Calculated properties

At the DFT (r2SCAN) level, In5GaTe8 (I-4, tetragonal) (uniaxial strain ∥ [001]: -1.5%) shows a unit-cell parameter a of 10.21 angstrom, a cell parameter along the c axis of 8.873 angstrom, a density ρ of 5.971 g/cm³, an average nearest-neighbor distance of 2.819 angstrom, a shortest center-to-vertex distance in the In coordination polyhedron of 2.837 angstrom and a largest In–ligand distance in the first coordination shell of 3.223 angstrom.

At the DFT (r2SCAN) level, Zr2CoNiSi2 (C2/m, monoclinic) shows a unit-cell parameter a of 9.629 angstrom, a lattice parameter b of 3.600 angstrom, a cell parameter along the c axis of 5.089 angstrom, a density ρ of 6.706 g/cm³, an average nearest-neighbor distance of 2.463 angstrom and an angle between the a and c axes of the conventional cell of 90.23 degrees.

At the r²SCAN+rVV10 level, NbW3Se5Te3 (P3m1, trigonal) (uniaxial strain ∥ [0001]: +3%) shows a unit-cell parameter a of 3.420 angstrom, a cell parameter along the c axis of 27.76 angstrom, a density ρ of 8.398 g/cm³, an average nearest-neighbor distance of 2.601 angstrom, a shortest center-to-vertex distance in the Se coordination polyhedron of 2.547 angstrom and a largest Se–ligand distance in the first coordination shell of 2.570 angstrom.

According to hybrid DFT (HSE06), AgGaTe2 (I-42d, tetragonal) (under an applied pressure of 1 GPa) has a unit-cell parameter a of 6.330 angstrom, a cell parameter along the c axis of 12.05 angstrom, a density ρ of 5.951 g/cm³, an average nearest-neighbor distance of 2.663 angstrom, a shortest center-to-vertex distance in the Ag coordination polyhedron of 2.774 angstrom and a largest Ag–ligand distance in the first coordination shell of 2.774 angstrom. When AgGaTe2 (I-42d) at ambient pressure is measured, a = 6.29, c = 11.95 Å (experiment). When AgGaTe2 (chalcopyrite, I-42d) at ambient pressure is measured, the density is 6.05 g/cm³ (X-ray).